AlAsS4 in I-4 was studied in PBE0, where its computed lowest direct band-gap energy E_dir equals 3.811 eV.
Within SG4, Cu3Mg2Sc in P4/mmm is found to have a lowest Γ-point phonon frequency excluding acoustic modes (imaginary reported as negative) of 100.6 cm^-1.
Within HSE12s, C2Si3 in Cm is found to have a volume per atom of 11.6 Å3/atom.
Within DFT-r2SCAN, Cd3N4W in I-42m is found to have a mass per unit volume of 7.771 g/cm³, an avg. NN distance rNN of 2.023 Å, a lattice parameter a of 5.016 Å, a unit-cell parameter c of 9.803 Å and a mean Cd-site bond distance (CN = 4) of 2.263 Å.
Within DFT-r2SCAN, ordered InAs0.4Sb0.6 in Imm2 (-4.5% biaxial strain in the (001) plane) is found to have a largest In–ligand distance in the first coordination shell of 2.804 Å and a lattice strain Δd/d0 of the (001) planes of 4.703 %.
Within DFT-HSE06, Br4CuIn in I-4 is found to have a conduction-band effective mass of 0.42 m_e.
MgPbS3SeSn2 in Pm was studied in MN15 (remark: doubtful), where its computed lowest direct band-gap energy E_dir equals 1.684 eV.
Within DFT-HSE06, BeKP2Rb3 in R3m (remark: doubtful: it includes the strain energy of another functional's geometry) is found to have an energy relative to the composition-weighted average of Rb4BeP2 and K4BeP2 in their R-3m forms of 5.844 meV per atom.
Within r2SCAN+rVV10, HTa in Cccm is found to have a volume per atom of 10.2 Å3/atom.
CLi2S3 in P21/m was studied in DFT-r2SCAN (remark: doubtful: it includes the strain energy of another functional's geometry), where its ΔHf equals -0.59 eV/atom.
Within non-SCC DFTB (tight binding), alpha-quartz O2Si in P3221 (+2% biaxial strain in the (0001) plane) is found to have a volume per atom of 12.8 Å3/atom. Measurements on unstrained O2Si (P3221) find a volume of 13.03 Å³/atom (diffraction).
Within DFT (LDA), Al6YZr2 in P6/mmm is found to have a ΔHf of -0.48 eV/atom.
SnZr3 in I4/mmm was studied in HISS (remark: without LO-TO splitting), where its highest-frequency Γ mode without LO–TO splitting equals 219 cm^-1.
Within DFT-r2SCAN, ordered Mg0.5Zn0.5S in Pmmn is found to have a ΔHf of -1.17 eV/atom.
Within DFT-PBEsol, CdF6Rh in R-3 (remark: without LO-TO splitting) is found to have a highest-frequency Γ mode without LO–TO splitting of 591 cm^-1.
Within DFT-HSE06, CaMgS2 in Cmcm (remark: doubtful: it includes the strain energy of another functional's geometry) is found to have a ΔHf of -1.84 eV/atom.